DFT results

With MACE-MPA-0 (machine-learned potential), we obtain for calcite-type InBO3 in R-3c, no. 167 a cell volume per atom of 11 Å³ per atom. In the lab, it shows a volume of 10.36 Å³/atom (296 K, diffraction).